Calculations on Al2ScYO6 (P21/c, monoclinic) (under 7.5 GPa) with GGA-PBEsol yield an atomic volume of 10.8 A^3/atom.
Calculations on FeF3 (Pm-3m) (+0.8% biaxial strain in the (001) plane) with PBE+U yield an atomic volume of 14.9 A^3/atom. In the lab, unstrained FeF3 (R-3c) shows a volume of 12.98 Å³/atom (diffraction).
With MACE-MPA-0 (machine-learned potential), we obtain for Ag3Cu3AlSn (Pm) (+3.6% biaxial strain in the (001) plane) an atomic volume of 16.2 A^3/atom.
Calculations on PbAg2GeSe4 (I-4, tetragonal) (+2% uniaxial deformation along [110]) with MACE-MPA-0 (machine-learned potential) yield an E_strained − E_unstrained of 0.546 meV per atom and a uniaxial stress (+ tensile, − compressive) of 0.279 GPa.